| Compound | Space group | Functional | Volume [Å³/atom] | lab value |
|---|---|---|---|---|
| CsCrO2 | I-4, No. 82 | r2SCAN | 18.1 | - |
| titanite-type CaAlSiO<sub>4</sub>F | - | r2SCAN | 10.8 | volume 10.75 Å³/atom (diffraction) |